Computed values

At the r2SCAN meta-GGA level, a neutral As interstitial in As [Cmce] (24-atom cell) shows a N(E) within ~0.4 eV of EF of 0.237 states/eV per atom.
According to DFT-LDA, CrMnSb2 [Pnnm, orthorhombic] has a N(E) within ~0.4 eV of EF of 0.548 states/eV per atom, a spin polarisation near the Fermi level of 15.05 % and a maximum local spin moment of 3.848 Bohr magnetons.
At the optB88-vdW level, Rh3IrO8 [C2/m, monoclinic] shows a N(E) within ~0.4 eV of EF of 0.550 states/eV per atom.
At the DFT (PBE) level, L12-ordered CoPd3 shows a N(E) within ~0.4 eV of EF of 1.475 states/eV per atom, a spin polarisation near the Fermi level of -63.19 %, a maximum local spin moment of 2.170 Bohr magnetons, an unscreened plasma energy averaged over polarisation directions of 5.997 eV, a direction-averaged ρλ of 6.683 10⁻¹⁶ Ω m² and a ΔE_mix vs. Fm-3m Pd and Fm-3m Co of 41.61 meV per atom. In the lab, CoPd3 (alloy, Fm-3m) shows an ordered moment of 2 μB (for Co, neutron diffuse scattering).
According to DFT (PBE), neutral Se_S in Cd3SSe2 [P-3m1, trigonal] (cell size N_atoms = 24) has a N(E) within ~0.4 eV of EF of 0.140 states/eV per atom.
At the PBEsol+SOC level, O_C (next to 6 Ta) in Ta3Hf2C5 [I4/mmm, tetragonal] (dopant: O, 20%) shows a N(E) within ~0.4 eV of EF of 0.413 states/eV per atom.
At the DFT-LDA level, Cu shows a N(E) within ~0.4 eV of EF of 0.281 states/eV per atom.
According to DFT-LDA, Hf3SnSe3S5 [Cm, monoclinic] has a N(E) within ~0.4 eV of EF of 0.158 states/eV per atom.
At the optB88-vdW level, neutral V_Ti (site 3 of 3) in Ti3MoAl8 [Amm2, orthorhombic] (cell size N_atoms = 36) shows a N(E) within ~0.4 eV of EF of 0.511 states/eV per atom.
At the DFT (PBE) level, Sb_Si in ordered TaSi0.5Ge0.5 [Imm2, orthorhombic] (1 in every 8 substituted) shows a N(E) within ~0.4 eV of EF of 0.435 states/eV per atom.
According to PBE+D3(BJ), neutral V_Pt in IrPtO4 [P-3m1, trigonal] (cell size N_atoms = 24) has a N(E) within ~0.4 eV of EF of 0.648 states/eV per atom.
At the r2SCAN meta-GGA level, Si7C5Ge2 [P1, triclinic] shows a N(E) within ~0.4 eV of EF of 0.116 states/eV per atom.
According to AM05, Ag_Co in fluorite-type CoSi2 (1 in every 8 substituted) has a N(E) within ~0.4 eV of EF of 0.297 states/eV per atom.
At the DFT (PBE) level, β-MoGe2 [I4/mmm, tetragonal] shows a N(E) within ~0.4 eV of EF of 0.270 states/eV per atom.
At the DFT-LDA level, neutral V_Ti in ordered Zr0.5Ti0.5Si [P21/m, monoclinic] (cell size N_atoms = 32) shows a N(E) within ~0.4 eV of EF of 0.446 states/eV per atom.
At the DFT (PBEsol) level, In_Al (14-fold site) in NiCu3Al4 [P4/mmm, tetragonal] (dopant: In, 12.5%) shows a N(E) within ~0.4 eV of EF of 0.235 states/eV per atom.